Computed values

According to DFT-r2SCAN, Li2O (Pnma) has an electronic part of the relative permittivity at the r²SCAN level of 2.87. Measurements on Li2O (Fm-3m) find an electronic permittivity of 2.68 (infrared reflectivity).
At the DFT-r2SCAN level, Ag₂KF₆ (P4/m) shows a volume of 16.8 Å3/atom.
According to r2SCAN+rVV10, GaScBi₂O₆ (Pm) has a net spin moment of 0.00 Bohr magnetons per atom.
At the DFT-r2SCAN level, Fe₄YB (P6/mmm) shows a calculated density of 6.82 g/cm^3, an energy of cohesion of 4.99 eV per atom and an electronic DOS g(E_F) of 0.39 per eV per atom.
According to DFT-r2SCAN, Pb₆NdLi (P4/mmm) has a heat of formation of -0.31 eV per atom.
At the a study of an altermagnet's splitting in HSE06 (with r2SCAN's k-mesh correction) level, RbRu2O5F (I-4m2) (remark: from a coarse k-mesh) shows an average altermagnetic spin splitting (HSE06) of 0.046 eV.
At the r2SCAN+U level, MoO₅Se (P2₁/c) shows a net spin moment of 0.00 Bohr magnetons per atom.
According to r2SCAN+U, CrO₅S (Cm) has a volume of 12.3 Å3/atom.